Crystal & Space group & System & Method & Remark & Result & expt. \\
\hline
ordered Sn$_{0.125}$Ge$_{0.875}$ & R3m & +3% equibiaxial strain in (0001) & PBEsol & - & electronic density of states near the Fermi level (within about 0.2 eV) 0.068 states/eV per atom; E$_{strain}$ 17.51 meV/atom; average in-plane stress (tensile positive) 3.799 GPa & - \\
GeF2 & Pnma & - & PBE+D3(BJ) & doubtful & hole effective mass m$_h$* harmonically averaged over directions 7.332 m0 & - \\
AgBaF$_3$ & Pm-3m & - & PBEsol & - & formation energy per atom -2.33 eV atom⁻¹ & - \\
O3-NaO$_2$Ru & - & - & PBE & - & lattice constant a 3.103 Å; lattice parameter c 15.98 Å; crystal density 5.832 g/cm³; average nearest-neighbor distance 2.170 Å; shortest O nearest-neighbour distance 2.099 Å; first-shell O bond distance (max.) 2.099 Å & a = 3.018, c = 16.493 Å (diffraction) \\